Na6AsPS4Se4 (P1) | HSE06@PBE | calculated electronic band gap 1.96 eV
wurtzite GaP | GW (G₀W₀@LDA) | calculated electronic band gap 2.09 eV [experiment: GaP (wurtzite, P63mc): band gap = 2.13 eV (nanostructure, 4 K)]